With PET-MAD-S 1.6+D3(BJ) (machine-learned potential), we obtain for trigonal InBNP (P3m1, #156) a volume of 13.7 Å³/atom.

Calculations on cubic perovskite PbSnO3 (Pm-3m) with PET-MAD-S 1.6 (machine-learned potential) yield a volume of 13.6 Å³/atom. When PbSnO3 (Fd-3m) is measured, the volume is 15.39 Å³/atom (diffraction).